Computed values

rSCAN predicts that face-centered cubic gold (+1.5% isotropic strain within the (111) plane) has a density of states within about 0.2 eV of the Fermi level of 0.271 states/eV per atom, a mean Fermi velocity of 14.31 10⁵ m/s and a mean in-plane stress, positive in tension of 1.441 GPa.
mBEEF predicts that Mg$_4$Rh$_2$NiAu [R-3m] has a density of states within about 0.2 eV of the Fermi level of 0.181 states/eV per atom.
r²SCAN+rVV10 gives C4H4TlI3N2 [P-1] a volume of 20.3 Å³ per atom.
WC predicts that ordered Ga$_{0.5}$Al$_{0.5}$P$_{0.5}$As$_{0.5}$ [Pmm2] has a volume of 21.5 Å³ per atom.
DFT (r2SCAN) predicts that TbAgS$_2$ [R-3m] has a density of states within about 0.2 eV of the Fermi level of 1.196 states/eV per atom, a mean Fermi velocity of 0.517 10⁵ m/s, a spin polarisation near the Fermi level of -100 % and a largest spin moment on one atom of 5.784 μB.
DFT (LDA) predicts that ordered Sc$_2$Al$_{0.5}$In$_{0.5}$Si$_2$ [P4/m] has a density of states within about 0.2 eV of the Fermi level of 0.368 states/eV per atom.
DFT (r2SCAN) gives Ir$_2$Ga$_5$ [C2/c] (uniaxially strained by -1% along [010]) a volume of 16.1 Å³ per atom.
GW (G0W0@PBE) gives YScGaN3 [Imm2] (at 10 GPa) a calculated band gap of 1.69 eV.
In experiments on unstrained Fe (Im-3m), the volume is 11.77 Å³/atom (300 K, diffraction). DFT (LDA) gives α-iron (uniaxially strained by -0.8% along [111]) a volume of 10.4 Å³ per atom.
HSE06+D3(BJ) predicts that Ga$_2$AlN$_2$Sb [P6$_3$mc] (at 1 gigapascals) has a calculated band gap of 0.00 eV.
DFT (r2SCAN) gives MnGa$_2$ [P4/mmm] a longitudinal speed of sound in a polycrystal of 5.063 km/s, a transverse speed of sound in a polycrystal of 2.956 km/s and an elastic Debye temperature of 385.0 K.
r²SCAN+SOC predicts that AuSbTe [C2/c] (remark: doubtful: it includes the strain energy of another functional's geometry) has an energy of formation of -0.13 eV per atom.